First-principles data

Gd3O6Y (Ia-3, no. 206)
functional: DFT (r2SCAN)
largest site-resolved magnetic moment: 6.85 μB
Js: 0.00 T
E(lowest non-FM order) − E(FM): -5 meV per magnetic atom

F6InNi (R-3, no. 148)
functional: DFT (r2SCAN)
remark: the magnetic order is undecided
largest site-resolved magnetic moment: 2.21 μB
Js: 0.34 T
E(lowest non-FM order) − E(FM): -1 meV per magnetic atom

Ca3NiSr (P-1, no. 2)
functional: DFT (r2SCAN)
remark: the magnetic order is undecided
largest site-resolved magnetic moment: 0.06 μB
Js: 0.01 T
magnitude of the spin polarization at the Fermi level: 5 %
E(lowest non-FM order) − E(FM): 2 meV per magnetic atom

berthierite (FeS4Sb2)
functional: DFT (r2SCAN)
largest site-resolved magnetic moment: 3.37 μB
Js: 0.00 T
E(lowest non-FM order) − E(FM): -30 meV per magnetic atom

KMnNaO2 (Cccm, no. 66)
functional: r²SCAN+U
largest site-resolved magnetic moment: 3.92 μB
Js: 0.00 T
E(lowest non-FM order) − E(FM): -124 meV per magnetic atom

Fe2Ge2La (I4/mmm, no. 139)
functional: DFT (r2SCAN)
largest site-resolved magnetic moment: 2.86 μB
Js: 0.69 T
magnitude of the spin polarization at the Fermi level: 41 %
E(lowest non-FM order) − E(FM): 12 meV per magnetic atom

CaMn2O4 (P21/c)
functional: r²SCAN+U
largest site-resolved magnetic moment: 3.27 μB
Js: 0.00 T
E(lowest non-FM order) − E(FM): -66.8 meV per magnetic atom
experimental value: CaMn2O4 (orthorhombic, Pbcm): ordered moment = 3.6 μB (for Mn, 4.2 K)

Cl6HfV (P-31c, no. 163)
functional: r²SCAN+U+rVV10
remark: the magnetic order is undecided
largest site-resolved magnetic moment: 2.46 μB
Js: 0.00 T
E(lowest non-FM order) − E(FM): 0.0 meV per magnetic atom

L12 Fe3Ge
functional: r²SCAN+rVV10
largest site-resolved magnetic moment: 2.71 μB
Js: 1.86 T
magnitude of the spin polarization at the Fermi level: 19 %
E(lowest non-FM order) − E(FM): 158 meV per magnetic atom
experimental value: ordered moment = 2.2 μB (for Fe, magnetization and Mossbauer spectroscopy), saturation moment per atom = 1.65 μB (cubic)

Ba2MnO4 (I4/mmm, no. 139)
functional: DFT (r2SCAN)
largest site-resolved magnetic moment: 2.47 μB
Js: 0.00 T
E(lowest non-FM order) − E(FM): -46 meV per magnetic atom

CuNi3O6 (Cmmm, no. 65)
functional: DFT (r2SCAN)
largest site-resolved magnetic moment: 0.67 μB
Js: 0.12 T
magnitude of the spin polarization at the Fermi level: 67 %

Cu3Mn2O4Se4Sr4 (Ibam, no. 72)
functional: DFT (r2SCAN)
largest site-resolved magnetic moment: 3.66 μB
Js: 0.00 T
magnitude of the spin polarization at the Fermi level: 0.00 %
E(lowest non-FM order) − E(FM): -4 meV per magnetic atom
experimental value: Sr2MnO2Cu1.5Se2 (alloy, I4/mmm): ordered moment = 4.1 μB (for Mn, powder neutron diffraction)

Cl4GdLi (I41/a, no. 88)
functional: r²SCAN+rVV10
remark: the magnetic order is undecided
largest site-resolved magnetic moment: 6.97 μB
Js: 0.60 T
E(lowest non-FM order) − E(FM): 0.0 meV per magnetic atom

Mg6FeO8 (Fm-3m)
functional: DFT (r2SCAN)
largest site-resolved magnetic moment: 3.18 μB
Js: 0.32 T
E(lowest non-FM order) − E(FM): 8 meV per magnetic atom

Ag3Te4Ti (Cmmm, no. 65)
functional: r²SCAN+rVV10
remark: the magnetic order is undecided
largest site-resolved magnetic moment: 0.34 μB
Js: 0.01 T
magnitude of the spin polarization at the Fermi level: 9 %
E(lowest non-FM order) − E(FM): 2 meV per magnetic atom

NaGdSe2 (R-3m)
functional: DFT (r2SCAN)
largest site-resolved magnetic moment: 6.99 μB
Js: 0.00 T
E(lowest non-FM order) − E(FM): -2 meV per magnetic atom

FePt5 (Cmmm, no. 65)
functional: DFT (r2SCAN)
largest site-resolved magnetic moment: 3.56 μB
Js: 0.68 T
magnitude of the spin polarization at the Fermi level: 15 %
E(lowest non-FM order) − E(FM): 36 meV per magnetic atom

CrNiAs2 (P-3m1)
functional: DFT (r2SCAN)
largest site-resolved magnetic moment: 2.99 μB
Js: 0.00 T
magnitude of the spin polarization at the Fermi level: 0.00 %
E(lowest non-FM order) − E(FM): -10 meV per magnetic atom

copper monofluorophosphate (P-1, no. 2)
functional: HSE06+D3
largest site-resolved magnetic moment: 0.80 μB
Js: 0.00 T
E(lowest non-FM order) − E(FM): -2 meV per magnetic atom

Co2Pd (Pnma, no. 62)
functional: DFT (r2SCAN)
largest site-resolved magnetic moment: 2.13 μB
Js: 1.31 T
magnitude of the spin polarization at the Fermi level: 70 %
E(lowest non-FM order) − E(FM): 165 meV per magnetic atom

CaO6Si2V (C2/c, no. 15)
functional: r²SCAN+U
largest site-resolved magnetic moment: 2.23 μB
Js: 0.00 T
E(lowest non-FM order) − E(FM): -71 meV per magnetic atom

NiPr2 (C2/m, no. 12)
functional: DFT (r2SCAN)
remark: 4f moments left out
largest site-resolved magnetic moment: 0.09 μB
Js: 0.06 T
magnitude of the spin polarization at the Fermi level: 2 %
E(lowest non-FM order) − E(FM): 6 meV per magnetic atom

Zr2Ni (I4/mmm)
functional: DFT (r2SCAN)
largest site-resolved magnetic moment: 0.33 μB
Js: 0.00 T
magnitude of the spin polarization at the Fermi level: 0.00 %
E(lowest non-FM order) − E(FM): -6 meV per magnetic atom

tantalum disulfide (P-6m2, no. 187)
functional: r²SCAN+rVV10
remark: the magnetic order is undecided
largest site-resolved magnetic moment: 0.32 μB
Js: 0.13 T
magnitude of the spin polarization at the Fermi level: 53 %
E(lowest non-FM order) − E(FM): 1 meV per magnetic atom

CuF4Pd (P21/c, no. 14)
functional: DFT (r2SCAN)
remark: the magnetic order is undecided
largest site-resolved magnetic moment: 0.71 μB
Js: 0.15 T
E(lowest non-FM order) − E(FM): 1 meV per magnetic atom

Al2Ga2Mn3 (C2/m, no. 12)
functional: DFT (r2SCAN)
largest site-resolved magnetic moment: 3.25 μB
Js: 0.00 T
magnitude of the spin polarization at the Fermi level: 0.00 %
E(lowest non-FM order) − E(FM): -84 meV per magnetic atom

Ca3Fe2O12Re2 (P1, no. 1)
functional: DFT (r2SCAN)
largest site-resolved magnetic moment: 3.71 μB
Js: 0.42 T
magnitude of the spin polarization at the Fermi level: 100 %
E(lowest non-FM order) − E(FM): 16 meV per magnetic atom

Cu5Li2O14Si4 (P-1, no. 2)
functional: r²SCAN+U
largest site-resolved magnetic moment: 0.73 μB
Js: 0.00 T
E(lowest non-FM order) − E(FM): -6 meV per magnetic atom

copper selenate (Pnma, no. 62)
functional: DFT (r2SCAN)
largest site-resolved magnetic moment: 0.69 μB
Js: 0.00 T
E(lowest non-FM order) − E(FM): -12 meV per magnetic atom
experimental value: ordered moment = 0.9 μB (for Cu, 7.2 K)

gamma-trititanium pentoxide
functional: DFT (r2SCAN)
largest site-resolved magnetic moment: 0.51 μB
Js: 0.27 T
magnitude of the spin polarization at the Fermi level: 94 %
E(lowest non-FM order) − E(FM): 4 meV per magnetic atom

tetragonal lithium manganese(III) oxide (I41/amd, no. 141)
functional: DFT (r2SCAN)
largest site-resolved magnetic moment: 3.20 μB
Js: 0.00 T
E(lowest non-FM order) − E(FM): -84 meV per magnetic atom
experimental value: LiMnO2 (Pmmn): ordered moment = 3.69 μB (for Mn, 11 K, neutron powder diffraction)

hexagonal Co2Ge (P63/mmc)
functional: r²SCAN+rVV10
largest site-resolved magnetic moment: 1.55 μB
Js: 0.00 T
magnitude of the spin polarization at the Fermi level: 0.00 %
E(lowest non-FM order) − E(FM): -39 meV per magnetic atom